DFT results

compound  space group  case  lab value  functional  remark  result
wurtzite GaAs  P63mc  +3.6% uniaxial strain along [0001]  unstrained GaAs (F-43m): volume = 22.59 Å³/atom (diffraction)  MACE-MPA-0 (machine-learned potential)  -  volume 24.2 Å³/atom
GeSi₂C₂Sn  P3m1  -  -  PET-OMAD-S (machine-learned potential)  without LO-TO splitting  highest optical phonon frequency at Γ 777 1/cm
BeZn2  Amm2  +1% biaxial strain in the (100) plane  -  PBE  -  electronic density of states near the Fermi level (within about 0.2 eV) 0.208 states/eV per atom; ΔE vs. the undeformed cell 1.124 meV/atom; average in-plane normal stress (+ tensile, − compressive) 1.511 GPa
ZrFeP  P6̄2m  -  -  PBE  -  volume 14.3 Å³/atom
ordered Cd₀.₅Zn₀.₅O  P3m1  -  -  MACE-MPA-0 (machine-learned potential)  -  C44 18.49 GPa; ν_H 0.389; longitudinal sound velocity v_l (polycrystalline) 4.850 km s⁻¹; transverse wave speed c_T in a polycrystalline solid 2.066 km s⁻¹; θ_D from elastic constants 284.5 K
WMoS₃Se  R3m  -  -  rev-vdW-DF2  -  calculated E_g 0.68 eV
SrCa4Co5  P21/m  -  -  PBE  -  magnetic moment 0.51 μB/atom
ordered W₀.₅Mo₀.₅Te₂  -  free-standing 2D crystal  -  BLYP  -  VBM depth below vacuum 4.52 eV
Sc2In3AlN6  Pmm2  at 8 GPa  -  PBEsol  -  longest Sc bond length in the first coordination shell 2.251 angstrom; ΔV/V_0 -3.637 %
CoAu₂InSn  P3m1  -  -  PBE  -  magnetic moment 0.31 μB/atom
Nb₅V₂C₃N₄  Imm2  -  -  PBEsol  -  volume 10.2 Å³/atom
HfZrSb2ICl  -  sheet  -  PBEsol  -  electron work function 4.62 eV
NbVO₅  Cc  -  -  PBE  doubtful  electron effective mass 1.79 mₑ
HfTa₂N₃  P3̄m1  -  -  MACE-MPA-0 (machine-learned potential)  -  incompressibility 304 GPa
CrP  P63/mmc  -  CrP (Pnma): volume = 12.47 Å³/atom (diffraction)  PBE  -  volume 12.3 Å³/atom
ordered ZnSe₀.₅Te₀.₅  Pmmm  -  -  PET-OMat-S (machine-learned potential)  -  θ_D from elastic constants 257.3 K
wurtzite ZnS  P6₃mc  +2% biaxial strain in the (0001) plane, other dimensions held  -  PET-OMat-S (machine-learned potential)  -  ΔE vs. the undeformed cell 8.268 meV/atom; average in-plane normal stress (+ tensile, − compressive) 3.017 GPa
W₃NbO₈  P2/m  -  -  WC  -  electronic density of states near the Fermi level (within about 0.4 eV) 0.393 states/eV per atom
ZrCl₄  P2/c  -  volume = 27.82 Å³/atom (diffraction)  PET-MAD-S 1.6+D3(BJ) (machine-learned potential)  -  volume 27.4 Å³/atom
Tl₃BiF₆  Fm3̄m  at 2 GPa  -  PBE  -  electron effective mass 0.80 mₑ
A-type Y2O3  P-3m1  -  Y2O3 (Ia-3): volume = 14.81 Å³/atom (diffraction)  optB88-vdW  -  volume 13.7 Å³/atom
HfS₂  P6₃mc  -  -  PBE  doubtful: it includes the strain energy of another functional's geometry  enthalpy of formation -1.64 eV atom⁻¹
AuAsP₂O₇  C2  -  -  PBEsol  -  volume 12.9 Å³/atom
Na₃Cl₂I  P3̄m1  +2.4% biaxial strain in the (0001) plane  -  PBE  -  calculated E_g 3.09 eV